When scheelite-type YVO$_4$ (external pressure of 3 GPa) is calculated with r2SCAN0, the calculated smallest valence-to-conduction band gap at the same k-point is 5.560 eV. Experimentally, YVO4 (zircon, I41/amd) at ambient pressure has a band gap of 3.8 eV (single crystal, optical absorption and reflectance).